Simulation summary

AsCd<sub>3</sub>IMgSe<sub>2</sub> (space group #1) was studied in SCAN0 (remark: doubtful: it includes the strain energy of another functional's geometry), where its alloy formation enthalpy from the I-4 parent compounds Cd<sub>4</sub>AsSe<sub>2</sub>I and Mg<sub>4</sub>AsSe<sub>2</sub>I equals -5.084 meV/atom.
Within r2SCAN meta-GGA, S substituting for Cl in SrO6Cl2 (space group Fdd2) (1 in 8) is found to have a lattice parameter a of 11.55 Å, a unit-cell edge length b of 12.56 Å, a unit-cell edge length c of 7.457 Å, an average distance from the dopant site to its 3 nearest neighbors of 1.471 Å and a relative change in volume per atom of 0.236 %.
Within MACE-MPA-0 (machine-learned potential), the (100) GeLa<sub>2</sub>Pd<sub>2</sub> surface (space group #127) (11.3 Å film) is found to have a γ<sub>surf</sub> of 0.85 J/m2.
Indium incorporated on the zirconium sublattice in WC-type zirconium monotelluride (1 in 18) was studied in OFR2, where its electronic density of states near the Fermi level (within about 0.4 eV) equals 0.368 states/eV per atom.
Within r2SCAN meta-GGA, the (110) N<sub>5</sub>Nb<sub>4</sub> surface (space group #87) (4.8 Å film) is found to have an electronic density of states near the Fermi level (within about 0.2 eV) of 0.327 states/eV per atom.
Within GW (G0W0@HSE06), barium incorporated on the strontium sublattice in strontium peroxide (SrO<sub>2</sub>) (space group #63) (12.5% Ba) is found to have a calculated widest band gap in the vicinity of the Fermi level of 5.567 eV and a calculated HOMO-LUMO energy gap ΔE<sub>HL</sub> of 5.567 eV.
Within r2SCAN meta-GGA, the (010) Hg<sub>4</sub>MgSeTe<sub>4</sub> surface (space group #44) (9.1 Å film) is found to have an electron affinity χ of 4.40 eV.
Neutral silicon on the magnesium site in LaMg<sub>2</sub>Si<sub>2</sub> (space group #123) (40-atom cell, from the pure elements) was studied in MACE-MPA-0 (machine-learned potential), where its defect formation enthalpy ΔH<sub>f</sub> equals 0.77 eV.
Within DFT-LDA, the (010) CuPS surface (space group #62) (5.3 Å film) (remark: doubtful: it includes the strain energy of another functional's geometry) is found to have a γ<sub>surf</sub> of 0.59 J/m2.
InAl4P4Sb (space group R3m) was studied in DFT (PBEsol), where its calculated HOMO-LUMO energy gap ΔE<sub>HL</sub> equals 0.185 eV and its calculated widest band gap in the vicinity of the Fermi level equals 0.206 eV.
Within r2SCAN meta-GGA, V substituting for Ti in C54 TiSi2 (space group Fddd) (1 in 12) is found to have a ΔE<sub>sub</sub> of 0.28 eV.
Within r2SCAN meta-GGA, a (11-20) slab of ditungsten carbide (W<sub>2</sub>C) (space group #162) (10.4 Å film) is found to have a mean distance to the closest neighbouring atom of 2.076 Å, a slab thickness between the outermost nuclei of 9.000 Å and a shortest interatomic distance of 2.036 Å.
Ba2ZnBi2 (space group Cmc21) was studied in DFT (PBEsol), where its volume equals 36.9 Å^3/atom. Experimentally, Ba2ZnBi2 (Ibam) has a volume of 36.96 Å³/atom (200 K, diffraction).
the (11-20) ordered InP<sub>0.25</sub>Sb<sub>0.75</sub> surface (space group #160) (11.2 Å film) was studied in HSE06 hybrid DFT, where its ionization potential (IP) equals 5.01 eV.
Within DFT (PBEsol), tin incorporated on the germanium sublattice in Ag<sub>2</sub>CdGeS<sub>4</sub> (space group #31) (1 in 4) is found to have a ΔE<sub>sub</sub> of 0.02 eV.
Neutral lanthanum on the palladium site in La<sub>3</sub>Pd (space group #63) (24-atom cell, Pd-rich) was studied in HSE06 hybrid DFT (remark: doubtful: it includes the strain energy of another functional's geometry), where its defect formation enthalpy ΔH<sub>f</sub> equals 3.11 eV.
Within optB88-vdW, the (110) PdTiZn<sub>2</sub> surface (space group #216) (6.5 Å film) is found to have an electronic density of states near the Fermi level (within about 0.2 eV) of 0.933 states/eV per atom.
Within DFT-LDA, a neutral Si-on-C antisite (next to 1 Si and 3 Ti) in TiSi2C3 (space group P3m1) (54-atom cell, from the pure elements) (remark: doubtful: it includes the strain energy of another functional's geometry) is found to have a defect formation enthalpy ΔH<sub>f</sub> of 3.18 eV.
Within MS-PBEl, the (11-20) BaLaSi<sub>2</sub>Zn<sub>2</sub> surface (space group #164) (8.5 Å film) is found to have a vacuum work function of 2.81 eV.
Within r2SCAN meta-GGA, the (010) C<sub>4</sub>Hf<sub>3</sub>W surface (space group #12) (4.8 Å film) is found to have a vacuum work function of 3.68 eV.
Copper incorporated on the scandium sublattice (site 2 of 2) in scandium(III) sulfide (Sc<sub>2</sub>S<sub>3</sub>) (space group #70) (1 in 16) was studied in r2SCAN+D3(BJ)-ATM, where its ΔE<sub>sub</sub> equals 6.82 eV.
Within r2SCAN+D3(BJ), Br<sub>2</sub>GeSc<sub>2</sub> (space group #12) is found to have a volume of 24.5 Å^3/atom.
the (001) Al<sub>8</sub>CoCu<sub>2</sub> surface (space group #12) (9.9 Å film) was studied in vdW-DF-C09, where its electronic density of states near the Fermi level (within about 0.2 eV) equals 0.285 states/eV per atom.
Within HSE06 hybrid DFT, HfO<sub>6</sub>SnSr<sub>2</sub> (space group #14) is found to have a calculated widest band gap in the vicinity of the Fermi level of 5.962 eV and a calculated HOMO-LUMO energy gap ΔE<sub>HL</sub> of 5.962 eV.